First-principles data

Calculations on Sr2TiPbO6 in Fm-3m with RPBE yield a computed band gap Eg of 2.02 eV.

Calculations on wurtzite ClCu ([1-100] axis strained uniaxially by +2%) with mBJ yield a computed band gap Eg of 1.68 eV. When unstrained ClCu (F-43m) is measured, the band gap is 3.39 eV (2 K).